First-principles data

| Crystal | Space group | Case | Theory | Result | experimental value |
|---|---|---|---|---|---|
| chromium arsenide | P6_3/mmc | - | r²SCAN | cell volume per atom 16.7 A^3/atom | CrAs (Pnma): volume = 15.57 Å³/atom (diffraction) |
| BiZn2Sb3 | P4_1 | temperature: 600, bands: hse06, carriers: electrons, doping: 19 | phonons at Γ and the response to a field (r2SCAN+rVV10) | εs (AMSET input) 15.0; effective polar-optical-phonon (POP) energy 16 meV | - |
| CaY3O2N2 | P4/mmm | - | r²SCAN | minimum plasma energy over polarizations 4.23 eV; intermediate-to-maximum principal plasma frequency ratio 0.91; planar-surface αs 49 %; luminous transmittance in daylight (10 nm film) 95 %; −ε1/ε2 at 633 nm 0.50; R at 633 nm 35 % | - |
| GaZn2Pt3 (201) surface | Pmmm | - | r2SCAN+rVV10 | work function 4.82 eV | - |